Calculated properties

With PBE, we obtain for Pb2ZrRuO6 in I4/m a volumetric mass density of 8.648 g cm⁻³, a mean distance to the closest neighbouring atom of 2.146 angstrom, a unit-cell parameter a of 5.736 angstrom, a unit-cell edge length c of 8.202 angstrom and a mean distance d_avg of the 12 nearest atoms from the Pb site of 2.884 angstrom.

With PBE, we obtain for CuSn4 in Ccce a volumetric mass density of 7.297 g cm⁻³, a mean distance to the closest neighbouring atom of 2.794 angstrom, a unit-cell parameter a of 6.451 angstrom, a cell length b of 11.90 angstrom, a unit-cell edge length c of 6.386 angstrom and a mean distance d_avg of the 8 nearest atoms from the Cu site of 2.811 angstrom.

With PBE, we obtain for Li2BiNbO6 in R-3 a volumetric mass density of 5.905 g cm⁻³, a mean distance to the closest neighbouring atom of 1.988 angstrom, a unit-cell parameter a of 5.266 angstrom, a unit-cell edge length c of 14.46 angstrom and a mean distance d_avg of the 6 nearest atoms from the Bi site of 2.136 angstrom.

Calculations on Cd2MgPb in P63/mmc with PBEsol yield a volumetric mass density of 7.333 g cm⁻³, a mean distance to the closest neighbouring atom of 2.958 angstrom, a unit-cell parameter a of 5.167 angstrom, a unit-cell edge length c of 8.939 angstrom and a mean distance d_avg of the 11 nearest atoms from the Cd site of 3.268 angstrom.

Calculations on CaPb in P4/mmm with PBEsol yield a volumetric mass density of 7.162 g cm⁻³, a mean distance to the closest neighbouring atom of 3.387 angstrom, a unit-cell parameter a of 3.553 angstrom, a unit-cell edge length c of 4.542 angstrom and a mean distance d_avg of the 10 nearest atoms from the Pb site of 3.420 angstrom.

Calculations on InAlSb2 in R3m with PBEsol yield a volumetric mass density of 5.018 g cm⁻³, a mean distance to the closest neighbouring atom of 2.706 angstrom, a unit-cell parameter a of 4.485 angstrom, a unit-cell edge length c of 21.96 angstrom and a smallest separation between any indium atom and another atom of 2.783 angstrom.

With PBE, we obtain for Ni2Cu3Al3 in P-6m2 a volumetric mass density of 6.043 g cm⁻³, a mean distance to the closest neighbouring atom of 2.400 angstrom, a unit-cell parameter a of 4.054 angstrom, a unit-cell edge length c of 7.509 angstrom and a mean distance d_avg of the 11 nearest atoms from the Ni site of 2.544 angstrom.

With PBEsol, we obtain for YAlS3 in R32 a volumetric mass density of 3.384 g cm⁻³, a mean distance to the closest neighbouring atom of 2.489 angstrom, a unit-cell parameter a of 6.464 angstrom, a unit-cell edge length c of 17.25 angstrom and a mean distance between the S site and its first-shell neighbors of 2.513 angstrom.

With PBE, we obtain for HfOS in F-43m a volumetric mass density of 7.913 g cm⁻³, a mean distance to the closest neighbouring atom of 2.490 angstrom, a unit-cell parameter a of 5.751 angstrom and a mean distance d_avg of the 8 nearest atoms from the Hf site of 2.490 angstrom.

Calculations on Cd3AsP in Cmme with PBE yield a volumetric mass density of 5.719 g cm⁻³, a mean distance to the closest neighbouring atom of 2.722 angstrom, a unit-cell parameter a of 8.770 angstrom, a cell length b of 9.176 angstrom, a unit-cell edge length c of 6.395 angstrom and a mean distance d_avg of the 6 nearest atoms from the P site of 2.708 angstrom.

With PBEsol, we obtain for Sr2Cu3O4I2 in I4/mmm a volumetric mass density of 5.234 g cm⁻³, a mean distance to the closest neighbouring atom of 2.310 angstrom, a unit-cell parameter a of 5.501 angstrom, a unit-cell edge length c of 14.34 angstrom and a mean distance d_avg of the 6 nearest atoms from the I site of 3.407 angstrom.

With r2SCAN, we obtain for Hf3Zr5N8 in P-6m2 (P-6m2 order with 38% unlike pairs) a volumetric mass density of 9.660 g cm⁻³, a mean distance to the closest neighbouring atom of 2.274 angstrom, a unit-cell parameter a of 3.167 angstrom and a unit-cell edge length c of 21.85 angstrom.

With PBE+D3(BJ), we obtain for NbSnS3Se in P3m1 a volumetric mass density of 5.034 g cm⁻³, a mean distance to the closest neighbouring atom of 2.540 angstrom, a unit-cell parameter a of 3.529 angstrom, a unit-cell edge length c of 11.83 angstrom and a mean distance d_avg of the 6 nearest atoms from the Nb site of 2.558 angstrom.

With LDA, we obtain for Cu2SnGeO6 in R3 a volumetric mass density of 6.772 g cm⁻³, a mean distance to the closest neighbouring atom of 1.940 angstrom, a unit-cell parameter a of 5.098 angstrom, a unit-cell edge length c of 13.54 angstrom and a mean distance between the Cu site and its first-shell neighbors of 2.041 angstrom.

With rev-vdW-DF2, we obtain for TiMo2TaTe8 in Pmm2 a volumetric mass density of 7.625 g cm⁻³, a mean distance to the closest neighbouring atom of 2.761 angstrom, a unit-cell parameter a of 3.611 angstrom, a cell length b of 13.90 angstrom, a unit-cell edge length c of 6.254 angstrom and a mean distance d_avg of the 6 nearest atoms from the Ta site of 2.786 angstrom.

Calculations on PtPdMn4 in R-3m with PBE (remark: not the ground state) yield a volumetric mass density of 8.488 g cm⁻³, a mean distance to the closest neighbouring atom of 2.532 angstrom, a unit-cell parameter a of 4.673 angstrom, a unit-cell edge length c of 16.18 angstrom and a mean distance d_avg of the 8 nearest atoms from the Mn site of 2.727 angstrom.

Calculations on NbSbI in P3m1 with PBE+D3(BJ) yield a volumetric mass density of 7.468 g cm⁻³, a mean distance to the closest neighbouring atom of 2.811 angstrom, a unit-cell parameter a of 3.624 angstrom, a unit-cell edge length c of 6.679 angstrom and a mean distance d_avg of the 3 nearest atoms from the Sb site of 2.807 angstrom.

Calculations on MgGeHf2O6 in R3 with rev-vdW-DF2 yield a volumetric mass density of 7.417 g cm⁻³, a mean distance to the closest neighbouring atom of 2.069 angstrom, a unit-cell parameter a of 5.442 angstrom, a unit-cell edge length c of 14.40 angstrom and a mean distance d_avg of the 6 nearest atoms from the Hf site of 2.099 angstrom.

Measurements on InP (P63mc) find a = 4.142, c = 6.801 Å (nanostructure, X-ray diffraction). Measurements on InP (cubic -43m, F-43m) find a density of 4787 kg/m³, or 4.787 g/cm³. With PBE, we obtain for wurtzite InP a volumetric mass density of 4.595 g cm⁻³, a mean distance to the closest neighbouring atom of 2.575 angstrom, a unit-cell parameter a of 4.201 angstrom, a unit-cell edge length c of 6.894 angstrom and a mean distance d_avg of the 4 nearest atoms from the P site of 2.577 angstrom.

With PBEsol, we obtain for Fe2PtNi in Pmmm a volumetric mass density of 12.40 g cm⁻³, a mean distance to the closest neighbouring atom of 2.489 angstrom, a unit-cell parameter a of 2.613 angstrom, a cell length b of 3.628 angstrom, a unit-cell edge length c of 5.163 angstrom and a mean distance d_avg of the 12 nearest atoms from the Ni site of 2.560 angstrom.

With PBE, we obtain for Zr2NbN3 in P-6m2 a volumetric mass density of 7.448 g cm⁻³, a mean distance to the closest neighbouring atom of 2.267 angstrom, a unit-cell parameter a of 3.061 angstrom, a unit-cell edge length c of 8.717 angstrom and a mean distance d_avg of the 6 nearest atoms from the Zr site of 2.313 angstrom.

With rev-vdW-DF2, we obtain for HfSn2Se6 in P-3m1 a volumetric mass density of 6.336 g cm⁻³, a mean distance to the closest neighbouring atom of 2.719 angstrom, a unit-cell parameter a of 3.817 angstrom, a unit-cell edge length c of 18.48 angstrom and a mean distance d_avg of the 6 nearest atoms from the Sn site of 2.732 angstrom.

Calculations on CoNi2Cu in P-6m2 with PBE yield a volumetric mass density of 8.929 g cm⁻³, a mean distance to the closest neighbouring atom of 2.475 angstrom, a unit-cell parameter a of 2.505 angstrom, a unit-cell edge length c of 8.208 angstrom and a mean distance d_avg of the 12 nearest atoms from the Ni site of 2.508 angstrom.

When SnPbS2 (teallite, Pnma) is measured, the density is 6.36 g/cm³ (measured on mineral). Calculations on SnPbS2 in P4/mmm with r2SCAN yield a volumetric mass density of 6.314 g cm⁻³, a mean distance to the closest neighbouring atom of 2.949 angstrom, a unit-cell parameter a of 4.170 angstrom, a unit-cell edge length c of 5.897 angstrom and a mean distance d_avg of the 6 nearest atoms from the Pb site of 2.949 angstrom.

In experiments on MoN (hexagonal), the density is 9.2 g/cm³ (298 K). With r2SCAN, we obtain for MoN in P63/mmc a volumetric mass density of 9.104 g cm⁻³, a mean distance to the closest neighbouring atom of 2.159 angstrom, a unit-cell parameter a of 2.849 angstrom, a unit-cell edge length c of 11.41 angstrom and a smallest separation between any molybdenum atom and another atom of 2.140 angstrom.

In the lab, ScAlO3 (perovskite, Pnma) shows a density of 4.28 g/cm³. Calculations on ScAlO3 in R3m with PBE+D3(BJ) yield a volumetric mass density of 3.569 g cm⁻³, a mean distance to the closest neighbouring atom of 1.977 angstrom, a unit-cell parameter a of 3.243 angstrom, a unit-cell edge length c of 18.38 angstrom and a mean distance d_avg of the 4 nearest atoms from the Sc site of 1.934 angstrom.

Calculations on GeSn3O4 in P4/mmm with PBE yield a volumetric mass density of 6.333 g cm⁻³, a mean distance to the closest neighbouring atom of 2.387 angstrom, a unit-cell parameter a of 3.549 angstrom, a unit-cell edge length c of 10.26 angstrom and a mean distance d_avg of the 6 nearest atoms from the Ge site of 2.433 angstrom.

Calculations on HfWO4 in P4/mmm with PBE yield a volumetric mass density of 11.22 g cm⁻³, a mean distance to the closest neighbouring atom of 2.156 angstrom, a unit-cell parameter a of 3.577 angstrom, a unit-cell edge length c of 4.928 angstrom and a mean distance d_avg of the 4 nearest atoms from the W site of 2.147 angstrom.

Calculations on BeHg2SiC2 in P-6m2 with rev-vdW-DF2 yield a volumetric mass density of 8.003 g cm⁻³, a mean distance to the closest neighbouring atom of 2.170 angstrom, a unit-cell parameter a of 3.097 angstrom, a unit-cell edge length c of 11.55 angstrom and a mean distance d_avg of the 6 nearest atoms from the Hg site of 2.935 angstrom.

Experiment gives Sb2S5 (amorphous) a density of 4.12 g/cm³. With PBEsol, we obtain for Sb2S5 in C2/m a volumetric mass density of 4.198 g cm⁻³, a mean distance to the closest neighbouring atom of 2.425 angstrom, a unit-cell parameter a of 10.90 angstrom, a cell length b of 5.306 angstrom, a unit-cell edge length c of 6.210 angstrom and a β angle of the conventional unit cell of 117.2 degrees.

Experimentally, ScN (cubic, Fm-3m) has a density of 4.21 g/cm³ (theoretical density). With PBE, we obtain for ScN in P63/mmc (started as NiAs type) a volumetric mass density of 4.110 g cm⁻³, a mean distance to the closest neighbouring atom of 2.286 angstrom, a unit-cell parameter a of 3.155 angstrom, a unit-cell edge length c of 5.527 angstrom and a smallest separation between any scandium atom and another atom of 2.286 angstrom.

As measured, CdSe (hexagonal, class 6mm, P63mc) has a density of 5.68 g/cm³. Calculations on rock-salt CdSe with PBEsol yield a volumetric mass density of 7.102 g cm⁻³, a mean distance to the closest neighbouring atom of 2.818 angstrom, a unit-cell parameter a of 5.636 angstrom and a mean distance d_avg of the 6 nearest atoms from the Se site of 2.818 angstrom.